- Y16TaMo15O48 in P-1: r2SCAN+U cell volume per atom 12.4 Å³ per atom
- Bi$_2$SnLa$_4$ in I$\bar{4}$2d, #122: r2SCAN+rVV10 cell volume per atom 34.0 Å³ per atom
- ilmenite NbNaO$_3$: DFT-LDA cell volume per atom 12.2 Å³ per atom [measured: volume = 12.83 Å³/atom (diffraction)]
- CdAg$_2$SiTe$_3$Se in Cm, #8: r2SCAN+rVV10 cell volume per atom 29.4 Å³ per atom